How well do first-principles methods describe Mg3(SO4)2(OH)2 (P43212)?

Volume
- calculated, r²SCAN: 10.56 Å³/atom
- measured: 10.53 Å³/atom (293 K, diffraction)